Computed values

[G0W0 with spin-orbit coupling] Ge3TeSe2 (No. 156): theoretical band gap = 0.58 eV
[DFT-HSE06] Ca5SeS4 (No. 139): theoretical band gap = 3.25 eV
[DFT-HSE06] HfGeO4 (I41/a): theoretical band gap = 6.24 eV
[DFT-HSE06] Li5AlSi2O8 (No. 5): theoretical band gap = 6.64 eV
[DFT-HSE06] MgZn4Se5 (No. 82): theoretical band gap = 2.71 eV
[DFT-HSE06] NaHgAsO4 (No. 63): theoretical band gap = 2.95 eV
[DFT-r2SCAN] Sr24HoIr7O48 (No. 2) (remark: 4f levels left out): theoretical band gap = 0.00 eV
[DFT-HSE06] Ba6Ge2O (P21/c): theoretical band gap = 0.35 eV
[DFT-HSE06] LaFeTeO6 (No. 163): theoretical band gap = 3.79 eV
[DFT-r2SCAN] Ti6AuSn (Pm-3): theoretical band gap = 0.00 eV
[HSE06+D3] Bi2TeS2 (R3m): theoretical band gap = 0.90 eV
[DFT-r2SCAN] TiNb4Mo3 (No. 99): theoretical band gap = 0.00 eV
[DFT (LDA)] Nb10C7 (No. 12): theoretical band gap = 0.00 eV
[GW (G0W0@r2SCAN)] ZnAlPS (No. 160), start: r²SCAN: theoretical band gap = 3.41 eV
[G0W0 with spin-orbit coupling] NaLaPdO3 (C2/m): theoretical band gap = 2.19 eV
[DFT-HSE06] KSbS2 (No. 15): theoretical band gap = 2.20 eV [experiment: band gap = 1.67 eV (polycrystal, 300 K, database entry flagged as not calculated)]
[r2SCAN+rVV10] AlTeI (No. 14): theoretical band gap = 2.76 eV
[HSEsol] BaMg3Cd8Te12 (No. 1): theoretical band gap = 1.81 eV
[DFT-r2SCAN] Y2TaRu5B2 (No. 127): theoretical band gap = 0.00 eV
[DD-r2SCANH with spin-orbit coupling] MgTa2O6 (No. 60): theoretical band gap = 6.78 eV [experiment: MgTa2O6 (P42/mnm): optical gap = 4.28 eV (at an unstated temperature, from the absorption edge in transmission, on a single crystal)]
[DFT-HSE06] BiSc7In24S48 (No. 146): theoretical band gap = 1.89 eV
[DFT-HSE06] As2O2Te (No. 139): theoretical band gap = 0.00 eV
[DFT-HSE06] Er2GeO5 (No. 15) (remark: 4f levels left out): theoretical band gap = 5.72 eV
[DFT-HSE06] TmAgMo2O8 (No. 126) (remark: 4f levels left out): theoretical band gap = 4.28 eV